Simulation summary

| Formula | Symmetry | experimental value | Functional | Volume per atom [Å3/atom] |
|---|---|---|---|---|
| hexagonal GdMg$_{4}$Pt | P$\bar{6}$2m, no. 189 | - | r2SCAN | 22.2 |
| monoclinic CsMn$_{3}$O$_{6}$ | Cm, no. 8 | - | r2SCAN | 15.4 |
| orthorhombic MgMn$_{2}$Cr$_{2}$O$_{8}$ | Imm2, no. 44 | - | r2SCAN+U | 10.8 |
| monoclinic Co$_{2}$(TeO$_{3}$)Cl$_{2}$ | P2$_{1}$/m, no. 11 | - | r2SCAN+rVV10 | 16.3 |
| hexagonal Ca$_{2}$Tb$_{3}$Si$_{3}$ | P6$_{3}$/mcm, no. 193 | - | r2SCAN | 25.5 |
| half-Heusler LiMgBi | F-43m | - | PBE | 26.5 |
| rhombohedral YSeCl$_{7}$ | R3, no. 146 | - | r2SCAN+D4 | 28.6 |
| tetragonal Fe$_{4}$Ni$_{2}$B$_{3}$ | I4/mcm, no. 140 | - | r2SCAN | 8.9 |
| ScNiPtGa4 | P4/mmm | - | r2SCAN | 15.5 |
| hexagonal UNi$_{2}$Be$_{3}$ | P6/mmm, no. 191 | - | r2SCAN | 12.1 |
| tetragonal copper monoxide (CuO) | P4$_{2}$/mmc, no. 131 | CuO (C2/c): volume = 10.11 Å³/atom (diffraction) | r2SCAN+rVV10 | 10.7 |
| orthorhombic K$_{2}$NiSb$_{2}$ | Cmmm, no. 65 | - | r2SCAN | 30.3 |
| tetragonal strontium carbodiimide (SrCN$_{2}$) | I4/mcm, no. 140 | SrCN2 (R-3m): volume = 17.12 Å³/atom (293 K, diffraction) | r2SCAN | 14.0 |
| rhombohedral Rb$_{2}$KCuSe$_{2}$ | R3m, no. 160 | - | PBEsol | 34.3 |
| tetragonal BaSr$_{2}$Ca$_{4}$Hg | P4/mmm, no. 123 | - | r2SCAN | 44.2 |
| tetragonal EuAuGa$_{3}$ | I4mm, no. 107 | - | r2SCAN | 20.4 |